Simulation summary

At the DFT-r2SCAN level, barium disilicide (space group P6/mmm) shows a volume per atom of 25.0 Å³/atom. In experiments on it, the volume is 26.87 Å³/atom (diffraction).
At the MACE-MPA-0 (machine-learned potential) level, A-type lutetia shows a volume per atom of 12.7 Å³/atom. Measurements on Lu2O3 (I213) find a volume of 13.94 Å³/atom (diffraction).
At the DFT-PBEsol level, TaTi (space group Pmmm) ((1,1) superlattice) shows a volume per atom of 17.3 Å³/atom.
At the DFT-PBEsol level, Rh10SnPb (space group Cmmm) ((2,2) superlattice) shows a volume per atom of 14.6 Å³/atom.